Calculated properties

crystal, symmetry, system, functional, remark, result, expt.
WMoS2Te2, Pm, "neutral W vacancy (site 1 of 2), 24-atom cell, from the pure elements", DFT (LDA), doubtful: it includes the strain energy of another functional's geometry, formation energy 3.3 eV, -
chalcopyrite silver aluminum sulfide, -, -, DFT-r2SCAN, -, elastic constant C44 24.04 GPa; longitudinal speed of sound in a polycrystal 5.019 km/s, -
Ag-Cu-Sn compound AgCu₂Sn₄, "R3̄m, No. 166", "(101̄1) face, film thickness 3.7 Å", DFT-r2SCAN, doubtful, density of states within about 0.2 eV of the Fermi level 0.460 states/eV per atom, -
Zr-Cu-Al compound ZrCuAl, "P6̄2m, No. 189", "(101̄0) face, film thickness 5.7 Å", DFT-PBEsol, -, density of states within about 0.2 eV of the Fermi level 1.104 states/eV per atom, -
V₂Pt₃Se₅Te₅, "Cm, No. 8", "nanosheet, 1L nanosheet", r2SCAN+D3(BJ), -, magnetic moment 0.1 μB/atom, -
Zr2VS4Te2, Cm, "neutral H interstitial, 27-atom cell", DFT-r2SCAN, -, density of states within about 0.4 eV of the Fermi level 0.269 states/eV per atom; spin polarisation near the Fermi level 57.51 %; net spin moment of the cell 4.929 μB; largest spin moment on one atom 1.713 μB, -
Sr2TaN3, C2/c, -, DFT-HSE06, -, lattice constant a 6.020 Å; lattice constant b 11.27 Å; lattice constant c 12.59 Å; density 6.197 g/cm³; mean distance to the nearest neighbour 2.143 Å; β of the conventional cell 92.15 °, "a = 6.005, b = 11.313, c = 12.603 Å (X-ray powder diffraction, on the paper's own axes)"
A15 V₃Pt, -, "Ta_V defect, 1 out of 24", PET-OMAD-S (machine-learned potential), -, substitution energy 0.2 eV, -
Ba-Ag-Sn compound BaAgSn, "P2₁3, No. 198", "(001) face, film thickness 7.3 Å", HISS, -, theoretical smallest direct gap 0.662 eV, -
Nb-Mn-Ir-Al compound NbMnIrAl, "F4̄3m, No. 216", -, rSCAN, "doubtful: the average over energy may be far from the value at the Fermi level itself, and can even change the other way", density of states within about 0.4 eV of the Fermi level 0.160 states/eV per atom, -
Hf₃Co₂NiSi₃ (hafnium cobalt nickel silicide), "P3m1, No. 156", -, BEEF-vdW, -, theoretical band gap 0.0 eV, -
Zn₃SSeTe (100) surface, "Imm2, No. 44", film thickness 8.1 Å, DFT-PBEsol, -, electron affinity 3.7 eV, -
RbInBr₂ (rubidium indium bromide), "C2/c, No. 15", -, optPBE-vdW, doubtful: it relaxed to a cell whose proportions differ from the given one's by over 8%, volume 40 Å³/atom, -
ZnAl₂SnN₄ (zinc aluminum tin nitride), "Pm, No. 6", "Bi_Sn defect, 1 out of 4", DFT-PBEsol, -, net spin moment of the cell 0.969 μB; largest spin moment on one atom 0.253 μB, -
CaMgAl, C2/m, "neutral Mg-on-Al antisite, 36-atom cell", DFT-PBEsol, -, density of states within about 0.4 eV of the Fermi level 0.580 states/eV per atom, -
LiMnSb (lithium manganese antimonide), "P4/nmm, No. 129", "Mn_Sb× defect, 24-atom host supercell", DFT-PBEsol, -, net spin moment of the cell 1.992 μB; largest spin moment on one atom 3.817 μB, -
Sc₆As₃PS₂, "C2/m, No. 12", "P_As× defect (site 1 of 2), 36-atom host supercell", DFT-PBEsol, -, density of states within about 0.4 eV of the Fermi level 0.298 states/eV per atom, -
Zr₄GaSi (zirconium gallium silicide), "P4/mcc, No. 124", "(101) face, film thickness 8.3 Å", DFT-r2SCAN, -, surface energy 1.9 J/m2, -
InBiSe2, R-3m, "(10-10) surface, 6.1 Å film", DFT-r2SCAN, -, theoretical band gap 1.0 eV, -
Ga₅PSb₄, "I4̄, No. 82", "Ge_Ga defect (next to 4 Sb), 1 out of 20", DFT-r2SCAN, -, theoretical widest gap near the Fermi level 0.513 eV; theoretical gap between filled and empty levels 0.000 eV, -
Sc-Ir-Sn compound Sc₃Ir₂Sn, "P4/mmm, No. 123", -, vdW-DF3-opt2, -, theoretical band gap 0.0 eV, -
Pd-Ag compound PdAg₅, "Cmmm, No. 65", "(100) face, film thickness 6.1 Å", DFT-HSE06, -, density of states within about 0.2 eV of the Fermi level 0.259 states/eV per atom, -
Ti-Rh-Pt compound Ti₃Rh₂Pt₂, "C2/m, No. 12", "(001) face, film thickness 18.8 Å", SG4, -, density of states within about 0.2 eV of the Fermi level 0.826 states/eV per atom, -
Ni-Sn compound Ni₂Sn₃, "R3̄c, No. 167", "(101̄1) face, film thickness 10.5 Å", DFT-PBEsol, -, mean distance to the nearest neighbour 2.513 Å; distance between the film's outermost nuclei 8.129 Å; shortest distance between two atoms 2.445 Å, -